Computed values

According to PBEsol, Sc2RhNi in P4/mmm (on the lattice of Sc2RhPd) (remark: without LO-TO splitting) has a highest phonon wavenumber at q = 0 (without LO–TO splitting) of 275 cm⁻¹.

According to PET-OMat-S (machine-learned potential), ordered Cd₀.₅Hg₀.₂₅Zn₀.₂₅S in R3m (+3% axial strain along [11̄00] at fixed cross-section) (remark: without LO-TO splitting) has a highest phonon wavenumber at q = 0 (without LO–TO splitting) of 293 cm⁻¹.

At the optB88-vdW level, SnGe in P-3m1 (remark: without LO-TO splitting) shows a highest phonon wavenumber at q = 0 (without LO–TO splitting) of 213 cm⁻¹.

At the HISS level, Ta₄Au in I4/m (remark: without LO-TO splitting) shows a highest phonon wavenumber at q = 0 (without LO–TO splitting) of 192 cm⁻¹.

According to r²SCAN, CdZn₅Te₆ in P4̄m2 (remark: without LO-TO splitting) has a highest phonon wavenumber at q = 0 (without LO–TO splitting) of 197 cm⁻¹.

At the LDA level, Li₄OCl₂ in I4/mmm (remark: without LO-TO splitting) shows a highest phonon wavenumber at q = 0 (without LO–TO splitting) of 648 cm⁻¹.

At the PBEsol level, BaTiP₂S₈ in P3̄ ((0001) plane strained biaxially by +4.5%, remaining dimensions unchanged) (remark: without LO-TO splitting) shows a highest phonon wavenumber at q = 0 (without LO–TO splitting) of 590 cm⁻¹.

At the PBEsol level, PrSeF in P4/nmm (remark: without LO-TO splitting) shows a highest phonon wavenumber at q = 0 (without LO–TO splitting) of 277 cm⁻¹.

At the PBEsol level, Sm2ZnAl in P4/mmm (on the lattice of Sm2ZnIn) (remark: without LO-TO splitting) shows a highest phonon wavenumber at q = 0 (without LO–TO splitting) of 185 cm⁻¹.

In the lab, unstrained InS (Pnnm) shows a highest zone-centre phonon of 317.6 cm⁻¹ (single crystal, 300 K, Raman scattering). At the r²SCAN+D3(BJ) level, InS in R3̄m (-1% (0001) biaxial strain) (remark: without LO-TO splitting) shows a highest phonon wavenumber at q = 0 (without LO–TO splitting) of 304 cm⁻¹.

According to HSE06, PdPtIn2 in Fm-3m (on the lattice of PdNiIn2) (remark: without LO-TO splitting) has a highest phonon wavenumber at q = 0 (without LO–TO splitting) of 168 cm⁻¹.

According to LDA, CsOsF₆ in R3̄m ([11̄00], [112̄0] shear strain component = +3.6%) (remark: without LO-TO splitting) has a highest phonon wavenumber at q = 0 (without LO–TO splitting) of 684 cm⁻¹.